orthorhombic ordered InAs₀.₅Sb₀.₅ (C222, no. 21) / PET-OMat-S (machine-learned potential) / cell volume per atom 26.0 A^3/atom
Pt3Cu3Al2 (R-3m) / PET-OMat-S (machine-learned potential) / cell volume per atom 13.9 A^3/atom
cubic IrSb₃ (iridium triantimonide) (Im3̄, no. 204) / MACE-MPA-0+D3(BJ) (machine-learned potential) / cell volume per atom 25.1 A^3/atom [observed: volume 24.76 Å³/atom (diffraction)]
1T-rhodium ditelluride (P3̄m1, no. 164), (0001)-plane biaxial strain: +2.4% / r²SCAN+rVV10 / cell volume per atom 24.6 A^3/atom [observed: unstrained RhTe2 (Pa-3): volume 22.27 Å³/atom (diffraction)]
Bi2Te2Se (R-3m), -2% biaxial strain in the (0001) plane / PBE+D3(BJ) / cell volume per atom 31.1 A^3/atom
layered LiTiO₂ / AM05 / cell volume per atom 9.0 A^3/atom
VP (Fm-3m) / RPBE (remark: doubtful) / cell volume per atom 14.2 A^3/atom [observed: VP (P63/mmc): volume 13.62 Å³/atom (diffraction)]
rhombohedral Co₃PtSi₄ (R3, no. 146) / GGA-PBE / cell volume per atom 11.8 A^3/atom